Simulation summary

GGA-PBE run on iron tantalum oxide (Fe4Ta2O9) (P-3c1), +0.75% biaxial strain parallel to (0001) finished: magnetic moment per atom = 1.1 μB per atom
GGA-PBE run on yttrium scandium indium nitride (YSc2In3N6) (Cm), -2.4% biaxial strain parallel to (001) finished: cell volume per atom = 13 Å³ per atom
PET-MAD-S 1.6 (machine-learned potential) run on ordered ZnS0.25Se0.75 (P3m1) finished: cell volume per atom = 22 Å³ per atom
DFT-LDA run on titanium molybdenum nitride (TiMoN2) (P-6m2), ordered P-6m2 structure with 6% unlike-atom pairs (remark: doubtful: it includes the strain energy of another functional's geometry) finished: energy measured from that of the P-6m2 ordering with an unlike-pair fraction of 12% = 9.681 meV/atom
GGA-PBEsol run on tetrataenite (FeNi), under an applied pressure of 5 GPa finished: cell volume per atom = 11 Å³ per atom [lab value: FeNi (P4/mmm) at ambient pressure: volume = 11.49 Å³/atom (diffraction)]
PET-OMat-S (machine-learned potential) run on HfZrCu2Si4 (P4mm) finished: ΔH_f = -0.5 eV atom⁻¹
SevenNet-0 (machine-learned potential) run on hafnium cobalt silicide (HfCoSi) (F-43m) finished: bulk modulus B = 167 GPa
GGA-PBEsol run on spinel mercury chromium sulfide, uniaxial strain ∥ [001]: +1% finished: density = 5.458 g/cm3, nearest-neighbor distance averaged over all atoms = 2.400 Å, minimum distance from Hg to its nearest neighbors = 2.500 Å, distance from Hg to its farthest first-shell neighbor = 2.500 Å, average strain perpendicular to the loading direction = -0.388 % [lab value: unstrained HgCr2S4 (spinel, Fd-3m): density = 5.32 g/cm³]